| Formula | Symmetry | System | Theory | Remark | Result | measured |
|---|---|---|---|---|---|---|
| Ca3HgF8 | Pm-3m | - | DFT-PBEsol | - | static dielectric constant 8.9 | - |
| Al4As3Sb | Pmm2, no. 25 | - | DFT (r2SCAN) | without LO-TO splitting | highest zone-center phonon 380 cm⁻¹ | - |
| BaZn2P2 | I4/mmm, no. 139 | - | DFT-PBEsol | - | volume 20.4 Å³ per atom | volume 21.37 Å³/atom (diffraction) |
| IrAgTe4 | P2/m | at 1 GPa | DFT (r2SCAN) | - | density of states within about 0.2 eV of the Fermi level 0.282 states/eV per atom | - |
| RbKAgP | P2_1/m, no. 11 | - | DFT (r2SCAN) | - | formation energy -0.43 eV per atom | - |
| TiMo3N4 | P-6m2 | - | DFT-PBEsol | - | bulk modulus 353 GPa | - |
| BiCrO3 | R3c, no. 161 | - | DSH | - | magnetic moment 0.00 μB per atom | BiCrO3 (C2/c): saturation moment per atom 0.01 μB (in a saturating field, approximate weak net moment of antiferromagnet, below 120 K) |
| Sr2CdO3 | Imm2, no. 44 | - | AM05 | without LO-TO splitting | highest zone-center phonon 481 cm⁻¹ | - |
| PtAg3 | Pm-3m | +2% uniaxial strain along [111] | EAM (force field) | - | lowest optical phonon at the zone centre (negative if imaginary) 94.55 cm⁻¹ | - |
| CrB-type YSi | Cmcm | -4.5% uniaxial strain along [010] | DFT (LDA) | - | lowest optical phonon at the zone centre (negative if imaginary) 159.4 cm⁻¹ | - |
| HfNb4 | C2/m, no. 12 | - | HSEsol | - | calculated band gap 0.00 eV | - |
| 2H-WS2 | P63/mmc | - | r²SCAN+D3(BJ) | - | volume 18.0 Å³ per atom | volume 17.68 Å³/atom (diffraction) |
| CsAcF4 | P4/mmm, no. 123 | +3% uniaxial strain along [001] | DFT-PBEsol | - | volume 20.9 Å³ per atom | - |
| MgZrIrGa | F-43m, no. 216 | - | PET-OMAD-S (machine-learned potential) | - | shear modulus (Hill average) 34.18 GPa; Young's modulus (Hill average) 94.74 GPa; elastic constant C11 149.3 GPa; elastic constant C12 132.9 GPa; elastic constant C44 78.84 GPa; Poisson's ratio (Hill average) 0.386 | - |
| MnIr5 | P2/m, no. 10 | - | r²SCAN+SOC | - | calculated band gap 0.00 eV | - |
| SrBe2PAs | I4mm, no. 107 | - | DFT (r2SCAN) | - | volume 17.7 Å³ per atom | - |
| SrPbCd2O2S2 | P3m1, no. 156 | on the lattice of SrPbZn2O2S2 | HSE03 | - | calculated band gap 2.46 eV | - |
| Rh2Bi2SeS | P21 | - | hybrid DFT (HSE06) | - | density 10.14 g/cm³; mean distance to the nearest neighbour 2.536 Å; lattice constant a 6.219 Å; lattice constant b 6.220 Å; lattice constant c 6.222 Å; β of the conventional cell 90.66 ° | - |
| CuAuC8N6 | Cm, no. 8 | - | r²SCAN+D3(BJ) | doubtful: it relaxed to a cell whose proportions differ from the given one's by over 8% | formation energy 0.48 eV per atom | - |
| SrNiAuZn | R3m, no. 160 | - | OFR2 | - | formation energy -0.36 eV per atom | - |
| Ca4GeS5 | I4, no. 79 | - | DFT (r2SCAN) | - | formation energy -2.01 eV per atom | - |
| GaSb | - | +2% biaxial strain in the (001) plane, other dimensions held | DFT-PBEsol | - | energy relative to the unstrained cell 7.768 meV/atom; mean in-plane stress, positive in tension 2.117 GPa | - |
| Al4PAs3 | Pmm2, no. 25 | - | DFT-PBEsol | - | volume 22.3 Å³ per atom | - |
| La2CoAg3Si4 | C222 | - | AM05 | not the ground state; doubtful: it includes the strain energy of another functional's geometry | formation energy -0.53 eV per atom | - |
| Sc2InN3 | P-3m1, no. 164 | +1% uniaxial strain along [0001], other dimensions held | G0W0+BSE | - | refractive index at 589 nm with excitons 3.136 | - |
| Cd4S3Se | Pmm2, no. 25 | - | PBEsol+D3(BJ)+U | - | calculated smallest direct gap 0.746 eV | - |
| Fr2TlInCl6 | Fm-3m, no. 225 | - | DFT (r2SCAN) | - | calculated smallest direct gap 3.604 eV | - |
| Hg2C2P3N | P2_1, no. 4 | - | rVV10 | doubtful | hole mass (harmonic mean over directions) 0.407 m_e | - |
| VNiGa | I4mm, no. 107 | - | MACE-MPA-0 (machine-learned potential) | - | volume 12.7 Å³ per atom | - |
| BaHfAs2O8 | C2/m, no. 12 | - | DFT (r2SCAN) | doubtful | hole mass (harmonic mean over directions) 3.460 m_e | - |
| AcZn2PAs4 | I-42m, no. 121 | - | PET-OMat-S (machine-learned potential) | - | volume 24.0 Å³ per atom | - |
| Ti2IrRh3Sn2 | C222, no. 21 | - | DFT-PBEsol | - | longitudinal speed of sound in a polycrystal 5.395 km/s; transverse speed of sound in a polycrystal 2.751 km/s; elastic Debye temperature 369.4 K | - |